compound, symmetry, case, method, remark, E_vac − E_CBM [eV], expt.
Tl2O, R-3m, "free-standing 2D crystal, 4 layers thick", r2SCAN+rVV10, -, 3.96, -
wurtzite CdTe, P6_3mc, "(11-20) surface plane, d_slab = 13.8 Å", SCAN, -, 3.84, CdTe (F-43m): electron affinity = 4.28 eV
rocksalt CsI, -, "(110) surface plane, d_slab = 5.4 Å", HSE06@PBE, -, 1.35, CsI (Pm-3m): electron affinity = 0.1 eV
wurtzite ZnTe, P63mc, "(10-10) surface, 15.1 Å film", PBE, -, 3.70, "ZnTe (zincblende, F-43m): electron affinity = 3.53 eV"
zinc-blende InP, F-43m, "(110) surface, 6.3 Å film", PBE0@PBE, -, 4.02, "electron affinity = 4.4 eV ((110) face, derived from the photoelectric threshold)"
ordered Mg0.25Zn0.75O, R3m, "(11-20) surface plane, d_slab = 4.8 Å", PBEsol, -, 3.88, -
moncheite (PtTe2), -, "(10-10) surface plane, d_slab = 3.5 Å", PBEsol, -, 4.28, -
3C-GaP, -, "(110) surface plane, d_slab = 15.4 Å", MS2, -, 4.25, "electron affinity = 3.74 eV ((110) face, photoemission ionisation energy less the band gap)"
ordered Hf0.5Zr0.5O2, P2_1, "(100) surface plane, d_slab = 10.1 Å", PBE, -, 3.75, -
As2Se3, P2_1/c, "free-standing 2D crystal, 2 layers thick", r2SCAN+rVV10, -, 4.00, -
ZnSnO3, C2/m, "(001) surface plane, d_slab = 7.7 Å", HSE06@PBE, -, 5.93, -
marcasite FeS2, -, "(010) surface plane, d_slab = 5.4 Å", HSE06, doubtful, 4.61, -
Mg2SnSiN4, I-4, "(100) surface plane, d_slab = 4.7 Å", PBEsol, -, 3.59, -
zinc-blende ZnSe, F-43m, "(110) surface, 13.9 Å film", PBEsol, -, 4.00, "electron affinity = 4.12 eV ((110) face, photoemission ionisation energy minus band gap)"
Ga2O3, -, "thin (100)-oriented layer, approx. thickness 12 Å, In instead of the outermost Ga", PBEsol, -, 4.60, -
α-MoO3, Pnma, "free-standing 2D crystal, 2 layers thick", vdW-DF-cx, -, 6.71, MoO3 (Pnma): electron affinity = 6.4 eV
body-centered tetragonal C, -, "(101) surface plane, H-terminated 6.5 Å slab", LDA, -, 1.11, -
CdI2-type MgCl2, -, "free-standing 2D crystal, 2 layers thick", rSCAN, -, 1.92, -
ordered HgS0.5Se0.5, P3m1, "(11-20) surface plane, d_slab = 8.5 Å", LDA, -, 4.93, -
alpha-cristobalite-like CO2, -, "(100) surface plane, d_slab = 6.0 Å", HSE06@PBE, -, 2.74, -
zincblende Si0.5Ge0.5, -, "(110) surface plane, H-terminated 4.0 Å slab", PBE, -, 2.86, -
ZnSiAsBi, R3m, "(11-20) surface plane, d_slab = 4.2 Å", vdW-DF-C09, -, 4.09, -
SnSSe, Cm, "free-standing 2D crystal, 2 layers thick", HSE06@PBE, doubtful, 5.15, -
SnGePBr, -, free-standing 2D crystal, HSEsol, -, 4.28, -
hexagonal La2O3, P-3m1, "(001) surface, 18.1 Å film", HSE06, -, 1.06, La2O3 (P-3m1): electron affinity = 1.9 eV
GeBi2Te4, R-3m, "free-standing 2D crystal, 2 layers thick", r2SCAN+rVV10, -, 4.18, -
Bi3SbS6, -, sheet, PBE, doubtful, 4.35, -
ordered PbS0.4Se0.6, C2/m, "(110) surface plane, d_slab = 16.4 Å", PBE, -, 3.75, -
SnGe2Te3, Cm, "(010) surface plane, d_slab = 6.5 Å", HSE06@PBE, -, 4.18, -
MoSSe, Cm, "sheet, 3 layers", HSE06@PBE, doubtful, 3.85, -
ordered Sn0.5Ge0.5Te, -, free-standing 2D crystal, HSE06, doubtful, 3.43, -
chalcopyrite LiGaSe2, -, "(110) surface plane, d_slab = 4.2 Å", vdW-DF2, -, 3.48, -